orthorhombic Co2CaNaF7 [Imma]; r2SCAN+U; total magnetic moment per atom 0.00 Bohr magnetons per atom
tetragonal Fe2CeSi2 [I4/mmm]; r2SCAN meta-GGA; total magnetic moment per atom 1.19 Bohr magnetons per atom
rhombohedral BiYTe3 [R3m]; optB86b-vdW; total magnetic moment per atom 0.00 Bohr magnetons per atom
monoclinic OsSbSe [P21/c]; r2SCAN+rVV10; total magnetic moment per atom 0.00 Bohr magnetons per atom
orthorhombic CoCuKS3 [Cmcm]; DFT (PBE); total magnetic moment per atom 0.06 Bohr magnetons per atom
AgPbSF [P4/nmm]; r2SCAN+rVV10; total magnetic moment per atom 0.00 Bohr magnetons per atom
cubic OsCaCs2H6 [Fm-3m]; r2SCAN meta-GGA; total magnetic moment per atom 0.00 Bohr magnetons per atom
trigonal AlZn2Ni3 [P-3m1]; DFT (PBE); total magnetic moment per atom 0.00 Bohr magnetons per atom
tetragonal Pd11Co14Lu3 [P4/mmm]; DFT (PBEsol) (remark: the magnetic order is undecided); total magnetic moment per atom 0.91 Bohr magnetons per atom
tetragonal Ni2TiSi2 [I4/mmm]; r2SCAN meta-GGA; total magnetic moment per atom 0.07 Bohr magnetons per atom
monoclinic Sb2O3 (antimony sesquioxide) [C2/m]; r2SCAN meta-GGA; total magnetic moment per atom 0.00 Bohr magnetons per atom
rhombohedral Ga2Co3Ge2 [R-3m]; r2SCAN meta-GGA; total magnetic moment per atom 0.00 Bohr magnetons per atom
trigonal Ti2NiN3 [P-3m1]; r2SCAN+rVV10; total magnetic moment per atom 0.00 Bohr magnetons per atom
wolframite-type manganese(II) molybdate [P2/c]; r2SCAN meta-GGA; total magnetic moment per atom 0.00 Bohr magnetons per atom
LiLuOF2 [Pca21]; r2SCAN meta-GGA; total magnetic moment per atom 0.00 Bohr magnetons per atom
wurtz-stannite CdLi2SiS4; HSEsol; total magnetic moment per atom 0.00 Bohr magnetons per atom
cuprite-type disilver oxide; HSE06 hybrid DFT; total magnetic moment per atom 0.00 Bohr magnetons per atom
rhombohedral Sn2Ru3S2 [R-3m]; r2SCAN meta-GGA (remark: the magnetic order is undecided); total magnetic moment per atom 0.00 Bohr magnetons per atom
Tl2Ag2TeS [Pmn21]; r2SCAN+rVV10; total magnetic moment per atom 0.00 Bohr magnetons per atom
cubic ReSmBa2O6 [Fm-3m]; DFT (PBE) (remark: 4f moments left out); total magnetic moment per atom 0.00 Bohr magnetons per atom
Li2CaAu4 [I4/mmm]; r2SCAN meta-GGA; total magnetic moment per atom 0.00 Bohr magnetons per atom
Lu7Cr5O18 [P21/m]; r2SCAN+U (remark: the magnetic order is undecided); total magnetic moment per atom 0.00 Bohr magnetons per atom
trigonal AgCsBr2 [P3221]; r2SCAN+rVV10; total magnetic moment per atom 0.00 Bohr magnetons per atom
monoclinic TcPtF6 [C2/m]; r2SCAN meta-GGA; total magnetic moment per atom 0.00 Bohr magnetons per atom
orthorhombic PtTl2S2 [Pbam]; r2SCAN meta-GGA; total magnetic moment per atom 0.00 Bohr magnetons per atom
Mn11Cu2Ga7 [P4/mmm]; r2SCAN meta-GGA (remark: the magnetic order is undecided); total magnetic moment per atom 0.18 Bohr magnetons per atom
rhombohedral CrKSe2 [R-3m]; r2SCAN meta-GGA (remark: the magnetic order is undecided); total magnetic moment per atom 0.75 Bohr magnetons per atom; vs measured: saturation moment per atom = 0.6825 μB (in a saturating field, 2 K, vibrating-sample magnetometry)
hexagonal MoCl3 (molybdenum(III) chloride) [P63/mcm]; r2SCANh; total magnetic moment per atom 0.00 Bohr magnetons per atom
orthorhombic NaCuF3 (sodium trifluorocuprate) [Ibam]; r2SCAN meta-GGA; total magnetic moment per atom 0.00 Bohr magnetons per atom
tetragonal KOH·2H2O [P4/nmm]; r2SCAN+rVV10; total magnetic moment per atom 0.00 Bohr magnetons per atom
LiMn3O6 [Pmn21]; r2SCAN+U; total magnetic moment per atom 1.00 Bohr magnetons per atom
monoclinic NbTiTe2Se2 [P2/m]; r2SCAN+rVV10; total magnetic moment per atom 0.00 Bohr magnetons per atom